First-principles data

formula	space group	theory	remark	calculated band-gap energy [eV]	experimental value
Na₂PbIn₂O₆	C2/m, monoclinic	HSE06 with spin-orbit coupling	-	2.92	-
Ag3PO4	P-43n	HSE06 hybrid DFT	-	1.78	-
Pt3Be2Zn	P4/mmm	r2SCAN meta-GGA	-	0.00	-
α-quartz SiO2	P3221	HSE06 hybrid DFT	-	7.78	band gap = 9.0 eV (quartz, approximate)
K₂Pb₂Te₃	I2₁3, cubic	r2SCAN+rVV10	-	1.18	-
ZrSn₂O₆	P-31m, trigonal	an optimally tuned hybrid with spin-orbit coupling	-	5.65	-
Y₄CN	Imma, orthorhombic	r2SCAN+rVV10	-	0.00	-
Sr₃Sb₂Te₂S₄	R-3m, rhombohedral	HSE06 hybrid DFT	-	1.39	-
cubic SrSnO₃	-	HSE06 hybrid DFT	-	3.27	SrSnO3 (Pnma): band gap = 4.16 eV
Au₈Sc₇NbS₁₆	C2/m, monoclinic	r2SCANh	-	0.99	-
NaDyW₂O₈	P2/c, monoclinic	HSE06 hybrid DFT	4f levels left out	5.07	-
FeB2O4	C2/c	HSE06 hybrid DFT	-	3.65	-
post-perovskite MgGeO₃	-	an optimally tuned hybrid with spin-orbit coupling	-	5.66	MgGeO3 (Pbca): optical gap = 5.68 eV (polycrystal, 295 K, diffuse reflectance)
Nb₃Be₃Ga₂	Cmcm, orthorhombic	r2SCAN meta-GGA	-	0.00	-
CuAl2S4	Fd-3m	HSE06 hybrid DFT	-	0.00	-
BaCu₂O₂	I4₁/amd, tetragonal	an optimally tuned hybrid with spin-orbit coupling	-	2.99	-